Simulation summary

With DFT-PBEsol, we obtain for orthorhombic Ca₂RuO₄ [Cmce] (uniaxial strain ε = -0.75% along [010]) a largest O–ligand distance in the first coordination shell of 2.252 Å and a mean transverse normal strain of 0.275 %.
With DFT (LDA), we obtain for a free-standing 2D crystal of HfSn₂SSe₅ (biaxially strained in plane by +1.5%) an E_vac − E_VBM of 6.13 eV.
With rigid-ion Morse (force field), we obtain for cubic BaTiO₃ [Pm3̄m] (shear strain of +1.5% between the [110] and [001] directions) (remark: without LO-TO splitting) a highest phonon wavenumber at q = 0 (without LO–TO splitting) of 651 cm⁻¹. In experiments on unstrained BaTiO3 (P4mm), the highest zone-centre phonon is 515 cm⁻¹ (single crystal, Raman).
Calculations on hexagonal VReSe₄ [P6̄m2] (with the lattice vectors of MoReSe₄) with rev-vdW-DF2 yield a mean density of states in a window of roughly ±0.2 eV centred on EF of 0.786 states/eV per atom, an electron spin polarization in an energy window around EF of -3.12 % and a largest on-site spin moment of 0.661 μB.